Computed values

Compound  Space group  observed  Method  Mean atomic volume [Å³ per atom]
cubic Pt2Au  Fd-3m  -  PBE  17.4
monoclinic K2BeH4  P2_1/m  -  r2SCAN+rVV10  15.8
cubic ScNi3H  Pm-3m  -  r2SCAN  10.2
PbAlF5  P2/c  -  r2SCAN  12.6
orthorhombic CaAuPb  Pnma  -  r2SCAN  25.3
wurtzite aluminium phosphide  -  -  r2SCAN+rVV10  20.5
orthorhombic NaNbO(SeO3)2  Cmc2_1  -  r2SCAN+rVV10  13.7
hexagonal MoFeP2  P6_3/mmc  -  r2SCAN  13.4
La2TiTeS4  Pnma  -  r2SCAN+rVV10  24.4
rhombohedral InGa(BO3)2  R-3  -  r2SCAN+rVV10  9.4
tetragonal lithium gallium oxide  I4_1/amd  LiGaO2 (Pna21): volume = 10.75 Å³/atom (diffraction)  r2SCAN  8.7
monoclinic BeW2S7  C2  -  r2SCAN+rVV10  27.2
PaON  P4/nmm  -  r2SCAN  13.1
wurtzite beryllium telluride  -  -  r2SCAN  22.6
Zr3Sn8O22  P-1  -  r2SCAN  12.1
c-boron nitride  -  volume = 5.91 Å³/atom (diffraction)  HSE06+D3  5.7
tetragonal SrAlH4I  P4/n  -  r2SCAN+rVV10  20.3
orthorhombic TcCoAl4  Cmmm  -  r2SCAN  13.4
ThCr2Si2-type LaCo2Si2  -  volume = 16.27 Å³/atom (diffraction)  PBE  16.1
hexagonal CePH  P6_3/mmc  -  r2SCAN+rVV10  16.1
cubic Ca2Ir  Fm-3m  -  PBE  27.2
cubic LaPt3B  Pm-3m  -  r2SCAN+rVV10  16.9
monoclinic GaAlS3  Cc  -  r2SCAN  21.9
orthorhombic lithium aluminum disulfide  Pna2_1  -  r2SCAN  19.9
orthorhombic Mo2Au6AlC  Pmm2  -  r2SCAN  15.8
CsNa2PO4  Cmcm  -  r2SCAN  16.3
SmMgPd  P-62m  -  r2SCAN  22.4
YCrB4-type ErAlB4  -  -  BEEF-vdW  10.0
Ruddlesden–Popper Cs3Cd2Cl7  -  -  HSE06+D3  30.8
Cs2In3Br9  P-3m1  -  r2SCAN+rVV10  33.2
alpha-quartz-type gallium orthoarsenate  -  volume = 13.61 Å³/atom (173 K, diffraction)  r2SCAN+rVV10  13.3
trigonal K2SrO2  P-3m1  -  r2SCAN+rVV10  19.4